DFT results

pyrite-type NiS2 [Pa-3] / r2SCAN+rVV10 / volume 15.2 Å³/atom; vs experiment: volume = 15.24 Å³/atom (135 K, diffraction)
Ba3Y2O6 [I4/mmm] / DFT-HSE06 / calculated band gap 3.99 eV
monoclinic CsRb3S2 [P2_1/m, #11] / r2SCAN+rVV10 / density 3.56 g/cm³ / energy above competing phases 1 meV/atom / cohesive energy 2.82 eV/atom
Pd3Al [Pm-3m] / DFT-r2SCAN / net moment 0.00 μB/atom
orthorhombic Ca2FeO4 [Cmce, #64] / DFT-r2SCAN / volume 11.7 Å³/atom
rhombohedral Co3Fe6Ga3O16 [R3m, #160] / r2SCAN+U / density 5.44 g/cm³ / energy above competing phases 16 meV/atom
tetragonal GdTiSi [P4/nmm, #129] / DFT-PBE / net moment 2.36 μB/atom
tetragonal titanium(III) oxyfluoride (TiOF) [P4/mmm, #123] / DFT-r2SCAN (remark: the magnetic order is undecided) / largest atomic moment 0.22 μB / magnetisation 0.00 T / size of the spin polarisation at Fermi level 0.0 % / lead of parallel spins over the best other order -2 meV per magnetic atom
KClO4 [P6222] / DFT-r2SCAN / volume 19.8 Å³/atom; vs experiment: KClO4 (Pnma): volume = 14.80 Å³/atom (120 K, diffraction)
monoclinic Na2ZrBr6 [P2_1/c, #14] / DFT-r2SCAN / energy of formation -1.71 eV/atom
β-lithium gallium oxide / evGW0 from PBE / least direct gap by evGW0 6.21 eV; vs experiment: band gap = 5.6 eV (powder, optical band gap)
CoRh2Te4 [C2/m], no spin / DFT-PBE / density 8.57 g/cm³ / cohesive energy 4.01 eV/atom / states at Fermi level 0.76 per eV per atom